Compound; Space group; Case; observed; Method; Remark; Highest zone-center phonon frequency [cm⁻¹]
ordered CaPd2As1.5Sb0.5; P-4m2; -; -; PBEsol; without LO-TO splitting; 243
Be2Mg3SSe4; I-4m2; -; -; PBEsol; without LO-TO splitting; 522
MgNa2SnS4; P-42m; -; -; PBEsol; without LO-TO splitting; 354
IrCoNi2Al4; Amm2; -; -; PET-OMat-S (machine-learned potential); without LO-TO splitting; 408
C2H6Cd; P21/c; pressurized to 4 GPa; -; rVV10; without LO-TO splitting; 3113
IrPdNi5; Imm2; -; -; PET-OMat-S (machine-learned potential); without LO-TO splitting; 258
ordered Cd0.5Zn0.5Se; P3m1; -; -; PET-OMat-S+D3(BJ) (machine-learned potential); without LO-TO splitting; 210
Hf6WSi; Pm-3; -; -; PBEsol; without LO-TO splitting; 208
Ba3Ca2Nb4O15; P3m1; -; -; SevenNet-0+D3(BJ) (machine-learned potential); without LO-TO splitting; 842
Co4Pd5In; P4/mmm; -; -; r2SCAN; without LO-TO splitting; 228
Co4InNi; P-6m2; -; -; PBEsol; without LO-TO splitting; 311
C12H4I4O2S4; P-1; -; -; rVV10; without LO-TO splitting; 3143
alpha-NbO2; I41/a; pressurized to 6 GPa; -; PBEsol; without LO-TO splitting; 787
C6H6N2OS2; P21; pressurized to 2 GPa; -; SevenNet-0+D3(BJ) (machine-learned potential); "doubtful: it relaxed to a cell whose proportions differ from the given one's by over 8%; without LO-TO splitting"; 3327
Au3Ag2Zn; Cmmm; -; -; PET-MAD-S 1.6 (machine-learned potential); without LO-TO splitting; 176
CoPt4Cu3; P3m1; -; -; PET-OMat-S (machine-learned potential); without LO-TO splitting; 243
ZrBi2Sb; Cmc21; -; -; MACE-MPA-0 (machine-learned potential); without LO-TO splitting; 149
Al3S4; C2/m; -; -; PET-OMat-S (machine-learned potential); without LO-TO splitting; 421
Au3PS4; P-43m; -; -; r2SCAN; without LO-TO splitting; 423
ScPtAu7; Imm2; -; -; PBEsol; without LO-TO splitting; 222
In5AlN4As2; P3m1; -; -; PET-OMAD-S (machine-learned potential); without LO-TO splitting; 696
Re3Ge; Pm-3n; -; -; MACE-MPA-0 (machine-learned potential); without LO-TO splitting; 210
MgHg3SSe3; P3m1; -; -; SG4; without LO-TO splitting; 283
Li4Zn3; P6/mmm; -; -; WC; without LO-TO splitting; 531
ZrSc2Pt3Hg3; Amm2; -; -; PET-OMAD-S (machine-learned potential); without LO-TO splitting; 200
Ir5Co7; P3m1; -; -; MACE-MPA-0 (machine-learned potential); "not the ground state; without LO-TO splitting"; 245
Pt2Zn4InSi; P-6m2; -; -; PET-OMAD-S (machine-learned potential); without LO-TO splitting; 268
Lu3PtAu2; P4/mmm; -; -; LDA; without LO-TO splitting; 133
KLiTlAs; R3m; -; -; PBEsol; without LO-TO splitting; 391
21H-SiC; -; -1.5% biaxial strain parallel to (0001); unstrained SiC (3C (zinc blende), F-43m): highest zone-centre phonon 797.5 cm⁻¹ (292 K, FTIR reflectance); r2SCAN; without LO-TO splitting; 989
Al4NP2As; Pmm2; -; -; GFN1-xTB (tight binding); without LO-TO splitting; 436
LiCd2GaTe4; I-4; -; -; r2SCAN; without LO-TO splitting; 331